Q: What does r2SCAN give for HfTaNbCu (F-43m, cubic)?
A: The density is 12.43 g/cm3, the avg. NN distance rNN is 2.818 Å, the cell length a is 6.508 Å and the average nearest-neighbor distance at the 8-coordinate Cu site is 2.818 Å.

Task: estimate the PBEsol result for ScAlO3 (Pm-3m, cubic).
Answer: lowest ω_opt(Γ) (< 0 if imaginary) -264.7 cm^-1

Task: estimate the PBEsol result for Pt (I4/mmm, tetragonal).
Answer: ρab (phonon-limited, 300 K) 4.603 micro-ohm cm, phonon-limited resistivity along the c axis at room temperature 3.777 micro-ohm cm, electron-phonon coupling strength λ 0.382 and 300 K electron mean free path 10.24 nm
Measurements on Pt (Fm-3m) find an electron–phonon coupling constant of 0.6 (empirical, from tunnelling, Tc and specific heat). Measurements on Pt (fcc, Fm-3m) find a resistivity of 9.83 μΩ cm (293 K) and a resistivity of 9.8 μΩ cm (273 K).

Task: estimate the PET-OMAD-S+D3(BJ) (machine-learned potential) result for rhombohedral ZnIn2S4 (R3m, rhombohedral).
Answer: average volume per atom 21.7 Å³ per atom
Experimentally, it has a volume of 22.65 Å³/atom (diffraction).

Task: estimate the SCAN result for TaMo2W3 (P4/mmm, tetragonal).
Answer: calculated VBM–CBM gap 0.00 eV

Q: What does PET-OMat-S (machine-learned potential) give for YCo4Ga (F-43m, cubic) (-1% uniaxial strain along [001])?
A: The lowest ω_opt(Γ) (< 0 if imaginary) is 106.5 cm^-1.

Q: What does r2SCAN+D4 give for La3NOS2 (C2/m, monoclinic) (remark: doubtful)?
A: The harmonic average of the effective mass of holes over crystal directions is 3.166 mₑ.

Task: estimate the r2SCAN result for SiGe (Imm2, orthorhombic).
Answer: average volume per atom 22.5 Å³ per atom

Q: What does LDA give for WAl5 (R32, rhombohedral)?
A: The average volume per atom is 14.9 Å³ per atom.

Task: estimate the EAM (force field) result for Pt6MgAl (Fm-3m) (remark: without LO-TO splitting).
Answer: highest-frequency Γ mode without LO–TO splitting 405 cm^-1

Task: estimate the HSE03 result for RhPtAl2 (P4/mmm, tetragonal).
Answer: incompressibility 210 GPa

Task: estimate the r2SCAN result for LaRhIn2 (Cmcm, orthorhombic).
Answer: lowest ω_opt(Γ) (< 0 if imaginary) 74.12 cm^-1

Task: estimate the TPSSh result for K5AuSb2 (R-3m, rhombohedral).
Answer: calculated VBM–CBM gap 1.49 eV

Task: estimate the HISS result for Ni2AgZn (P4/mmm, tetragonal) (at 6 GPa).
Answer: average volume per atom 12.3 Å³ per atom

Task: estimate the HSE06 result for ZrRhCoAl (F-43m, cubic) (remark: not the ground state).
Answer: incompressibility 165 GPa

Q: What does HSE06 give for TaRhPt (P63/mmc, hexagonal)?
A: The average volume per atom is 15.4 Å³ per atom.